Formula	Space group	Case	observed	Method	Remark	Result
Mg2Cd5Se2Te5	R3m	-	-	HSE06 hybrid DFT	-	calculated minimum direct band gap 1.334 eV
C16H4Cl4N4	P-1	(010)-plane biaxial strain: +1%, cell clamped out of plane	-	PBEsol0	-	calculated minimum direct band gap 2.993 eV
HfSiO4	I41/amd	-1.5% [110] uniaxial strain	-	r2SCAN meta-GGA	-	calculated minimum direct band gap 6.426 eV
Bi2WO6	Aea2	-1.5% biaxial strain in the (001) plane	-	r2SCANh	-	calculated minimum direct band gap 3.314 eV
H5NCl2	Imm2	applied [010]–[001] shear of +1.8%	-	DFT-LDA	-	calculated minimum direct band gap 5.232 eV
KHBr2	I4/mcm	applied [001]–[100] shear of +1.5%	-	evGW0@r2SCAN	-	calculated minimum direct band gap 7.289 eV
C2H12N12O4	C2/c	under 4 GPa pressure	-	HSE06+D3	-	calculated minimum direct band gap 3.198 eV
LaF3	P63/mmc	+2% [0001] uniaxial strain	unstrained LaF3 (P-3c1): optical gap = 10.1 eV (295 K, synchrotron VUV absorption edge)	QSGW	-	calculated minimum direct band gap 12.80 eV; median optical transition energy 18.42 eV
HfSn2TiS8	C2/m	+3.6% biaxial strain in the (001) plane, other dimensions held	-	r2SCANh	-	calculated minimum direct band gap 0.771 eV
KHgCl3	Pm-3m	-	-	HSE06 hybrid DFT	doubtful	calculated minimum direct band gap 2.131 eV
Ba2TlPCl2	P-6m2	+4.5% biaxial strain in the (0001) plane	-	DFT-LDA	-	calculated minimum direct band gap 0.289 eV
4H-SnS2	-	-2% [11-20] uniaxial strain	unstrained SnS2 (CdI2 type (C6), P-3m1): smallest direct gap = 2.88 eV (direct transition, optical absorption)	DD-r2SCANH	-	calculated minimum direct band gap 2.808 eV; median optical transition energy 6.942 eV
ZnIn4P4Se	R3m	-	-	HSE06 hybrid DFT	-	calculated minimum direct band gap 1.405 eV
Ca2VO4	I-42d	ferromagnetic (001) planes stacked antiferromagnetically	-	DFT (PBEsol)	-	calculated minimum direct band gap 0.244 eV
TiZr3S4Se4	P3m1	-1% [1-100] uniaxial strain	-	mBJ	-	calculated minimum direct band gap 0.760 eV
GeBi4S7	Cm	-	-	HSE06 hybrid DFT	-	calculated minimum direct band gap 1.336 eV